We ran DFT-HSE06 on cubic nickelous oxide and found that its spin moment of nickel is 1.68 μ_B. In the lab, it shows an ordered moment of 1.9 μB (rhombohedrally distorted rocksalt, antiferromagnetic, for Ni, 7.7 K, neutron powder diffraction).

When MnCoNiLi3O6 (space group C2) is calculated with r2SCAN+D4, the formation energy is -1.93 eV atom⁻¹.